Computed values

At the DFT-r2SCAN level, Ag2SrS2 (I41/amd) shows an atomic volume of 23.9 Å^3/atom.
According to PBEsol+D3(BJ), KCsF2 (R-3m) has an atomic volume of 21.3 Å^3/atom.
According to optB88-vdW, Ba2Te3S (P1) has an atomic volume of 38.9 Å^3/atom.
At the SOGGA11 level, V3B4 (Immm) shows an atomic volume of 9.0 Å^3/atom. In the lab, V3B4 (Immm) shows a volume of 8.52 Å³/atom (diffraction).
At the DFT-r2SCAN level, ScLaSe3 (Pnma) shows an atomic volume of 26.0 Å^3/atom.
At the Vashishta (force field) level, zinc-blende indium(III) phosphide (under uniaxial strain of +2.4% in the [110] direction) shows an atomic volume of 25.5 Å^3/atom. Measurements on unstrained InP (F-43m) find a volume of 25.27 Å³/atom (diffraction).
According to DFT (LDA), MgAs2O6 (P-31m) has an atomic volume of 10.0 Å^3/atom.
According to MACE-MPA-0 (machine-learned potential), CuAl5 (C2/m) has an atomic volume of 15.6 Å^3/atom.